Task: estimate the DFT (LDA) result for rhombohedral SbAlPAs (R3m, no. 160) (remark: without LO-TO splitting).
Answer: highest optical phonon frequency at Γ 475 cm^-1

Task: estimate the SevenNet-0 (machine-learned potential) result for tetragonal MoWO6 (molybdenum tungsten oxide) (P4mm, no. 99) (-2.4% biaxial strain in (001), no Poisson relaxation) (remark: without LO-TO splitting).
Answer: highest optical phonon frequency at Γ 1041 cm^-1

Q: What does DFT-PBE give for rhombohedral Sr2Cl2BrI (R3m, no. 160) (+3.6% biaxial strain in (0001), no Poisson relaxation)?
A: The directionally averaged hole effective mass (harmonic mean) is 1.803 m_e, the total energy per atom referenced to zero strain is 13.20 meV per atom and the mean biaxial stress (tension positive) is 1.611 GPa.

Q: What does PBE+D3(BJ) give for In3Se2S (Cm) (-1% biaxial strain in the (100) plane)?
A: The directionally averaged hole effective mass (harmonic mean) is 0.151 m_e, the total energy per atom referenced to zero strain is 1.133 meV per atom and the mean biaxial stress (tension positive) is -0.632 GPa.

Q: What does DFT-PBE give for a free-standing 2D crystal of NiNbSe4 (nickel niobium selenide) (remark: doubtful: it includes the strain energy of another functional's geometry)?
A: The E_f is -0.45 eV atom⁻¹.

Task: estimate the RPBE result for cubic Ba2ZrTiO6 (barium zirconium titanium oxide) (Fm-3m, no. 225) (under uniaxial strain of -1.5% in the [111] direction).
Answer: computed band gap 2.37 eV
Experiment gives unstrained Ba2ZrTiO6 (alloy, Pm-3m) a band gap of 3.3 eV (diffuse reflectance).

Task: estimate the DFT-PBEsol result for monoclinic Cs-Rb-Ga compound CsRbGa6 (Cm, no. 8).
Answer: shortest Rb nearest-neighbour distance 3.572 Å and longest Rb bond length in the first coordination shell 4.135 Å

Q: What does GW (G0W0@PBE) give for SiO2 (C2221) (+1% uniaxial strain along [001])?
A: The computed direct band gap is 8.785 eV.
Experimentally, unstrained SiO2 (P42/mnm) has an optical gap of 8.75 eV (single crystal, 290 K, optical absorption threshold).

Task: estimate the DFT-PBEsol result for BeCe2As2Te (P-6m2) (at 3 GPa).
Answer: ΔV/V -6.025 %

Task: estimate the DFT-PBEsol result for a free-standing 2D crystal of CaZnBr4 (calcium zinc bromide).
Answer: computed band gap 3.40 eV

Task: estimate the DFT-r2SCAN result for tetragonal CaCu2O4 (calcium copper oxide) (I41/a, no. 88) (-4.5% biaxial strain in (001), no Poisson relaxation).
Answer: total energy per atom referenced to zero strain 41.85 meV per atom and mean biaxial stress (tension positive) -14.43 GPa

Task: estimate the DFT-PBE result for TiTaNbC3 (I4mm) (+0.5% uniaxial strain along [110]).
Answer: atomic volume 11.0 A^3/atom

Q: What does revPBE+D3(BJ) give for simple cubic Se (Pm-3m, no. 221)?
A: The K0 is 82 GPa.
Experimentally, Se (P3121) has a bulk modulus of 9 GPa.

Task: estimate the DFT-PBE result for monoclinic TaMoPt4Si6 (tantalum molybdenum platinum silicide) (Pm, no. 6) (under uniaxial strain of +1.6% in the [001] direction).
Answer: longest Ta bond length in the first coordination shell 3.007 Å and avg. transverse strain εT -0.445 %

Task: estimate the DFT-r2SCAN result for fluorite-type CoSi2 (Fm-3m).
Answer: atomic volume 12.6 A^3/atom
Experiment gives it a volume of 12.87 Å³/atom (diffraction).

Q: What does DFT-PBE give for orthorhombic Ta2O5 (tantalum oxide) (Pmmn, no. 59) (under uniaxial strain of -1.5% in the [001] direction)?
A: The atomic volume is 14.0 A^3/atom.
As measured, unstrained Ta2O5 (Pmmm) has a volume of 12.73 Å³/atom (diffraction).

Q: What does PBE+D3 give for tetragonal MgSnZn2O4 (magnesium tin zinc oxide) (P-42m, no. 111) (under uniaxial strain of -0.8% in the [001] direction) (remark: doubtful: it includes the strain energy of another functional's geometry)?
A: The total energy per atom referenced to zero strain is 0.188 meV per atom.

Task: estimate the TPSS result for hexagonal Ti3Ir3GeSi2 (P-62m, no. 189) (P = 12 GPa).
Answer: DOS near EF (about ±0.2 eV) 0.639 states/eV per atom

Task: estimate the MACE-MPA-0 (machine-learned potential) result for tetragonal NiSi3P4 (I-42m, no. 121) (P = 4 GPa).
Answer: atomic volume 16.8 A^3/atom
Experimentally, NiSi3P4 (I-42m) at ambient pressure has a volume of 17.22 Å³/atom (diffraction).

Task: estimate the PBE+D3(BJ) result for Mo2S2SeTe (P3m1) (+2% uniaxial strain along [11-20], other dimensions held).
Answer: total energy per atom referenced to zero strain 4.181 meV per atom and applied uniaxial stress (σ > 0 for tension) 3.616 GPa

Q: What does DFT-PBEsol give for O2-type LiCoO2 (-2.25% biaxial strain in (0001), no Poisson relaxation)?
A: The lowest optical phonon frequency at Γ (imaginary shown as negative) is 79.55 cm^-1.

Task: estimate the PET-OMat-S (machine-learned potential) result for orthorhombic CdCoF4 (cadmium cobalt fluoride) (Cmmm, no. 65).
Answer: atomic volume 14.0 A^3/atom

Task: estimate the DFT-PBE result for Al6P4AsSb (Cm).
Answer: computed direct band gap 0.781 eV

Q: What does DFT-PBEsol give for BaPbTi2O6 (Amm2) (+0.8% uniaxial strain along [001]) (remark: doubtful)?
A: The directionally averaged hole effective mass (harmonic mean) is 1.257 m_e.

Task: estimate the PET-OMat-S (machine-learned potential) result for hexagonal Y2Ni12As7 (yttrium nickel arsenide) (P-6, no. 174).
Answer: atomic volume 13.8 A^3/atom

Task: estimate the DFT-PBEsol result for tetragonal SbNbS4 (I-4, no. 82).
Answer: lowest optical phonon frequency at Γ (imaginary shown as negative) -40.48 cm^-1

Task: estimate the DFT-PBEsol result for rhombohedral SnGe (tin germanide) (R3m, no. 160).
Answer: a 4.317 Å, unit-cell edge length c 53.33 Å, volumetric mass density 5.536 g cm⁻³ and nearest-neighbor distance averaged over all atoms 2.596 Å

Q: What does GW (G0W0@PBE) give for vacancy-ordered double perovskite Cs2TeCl6 (P = 1 GPa)?
A: The computed direct band gap is 4.267 eV.

Q: What does GFN1-xTB (tight binding) give for 4H-Si (P63/mmc, no. 194)?
A: The single-crystal elastic constant C44 is 37.79 GPa, the ν (Hill average) is 0.270, the HV (empirical estimate) is 6.853 GPa, the longitudinal wave speed cL in a polycrystal is 8.241 km/s, the transverse elastic wave velocity in the polycrystal is 4.627 km/s and the θD from elastic constants is 547.1 K.
In experiments on Si (Fd-3m), the Poisson's ratio is 0.23 (substrate, approximate), the Vickers hardness is 12 GPa, the longitudinal speed of sound is 8.97 km/s and the transverse speed of sound is 5.33 km/s. In experiments on Si (diamond, Fd-3m), the Debye temperature is 625 K (mean value).

Q: What does HSE06@PBE give for monoclinic BiBr3 (bismuth bromide) (C2/m, no. 12)?
A: The computed direct band gap is 3.421 eV.

Q: What does DFT-PBEsol give for trigonal HfZrN2 (hafnium zirconium nitride) (P-3m1, no. 164)?
A: The atomic volume is 12.1 A^3/atom.

Task: estimate the DFT-PBEsol result for TiOSe (F-43m).
Answer: volumetric mass density 5.233 g cm⁻³, nearest-neighbor distance averaged over all atoms 2.451 Å, a 5.660 Å and mean bond length between the Ti site and its 8 nearest neighbours 2.451 Å